Simulation summary

ScVO₄ in Cmcm, orthorhombic by r²SCANh => computed E_gap 4.4 eV [experiment: ScVO4 (I41/amd): optical gap 3.49 eV (77 K, lowest band of the luminescence excitation spectrum)]
ZnHfO3 in Pnma by WC => computed E_gap 2.9 eV
ordered Ta₀.₅Nb₂.₅S₄ in Pm, monoclinic by rMS-RPBEl => computed E_gap 0.0 eV
MgRuNiAl in F-43m, (110) surface, 4.2 Å film by HSE12 => computed E_gap 0.0 eV
SnGe₄Se₂Te₃ in R3m, rhombohedral, (112̄0) slab, 8.3 Å thick film by HSE06 => computed E_gap 1.0 eV
V5Pd7 in C2/m, (100) surface, 8.1 Å film by HSE06 => computed E_gap 0.0 eV
TiBi in P4/nmm by WC => computed E_gap 0.0 eV
FeSbTe in P2₁/c, monoclinic, (0 0 1) slab, 17.6 Å thick film by PBEsol (remark: doubtful: the gap is so narrow that the bands may be crossed or inverted) => computed E_gap 0.1 eV
Ta₁₀Nb₂Ru₃ in Cm, monoclinic by HSE06 => computed E_gap 0.0 eV
Ta₃MoW₂Al₂ in I4mm, tetragonal by PBEsol => computed E_gap 0.0 eV
RhPt₂Bi₄ in C2/m, monoclinic, (0 0 1) slab, 6.1 Å thick film by HSE06 => computed E_gap 0.0 eV
CaSn₂S₃ in I4/mmm, tetragonal, (1 1 0) slab, 8.6 Å thick film by rev-vdW-DF2 => computed E_gap 0.7 eV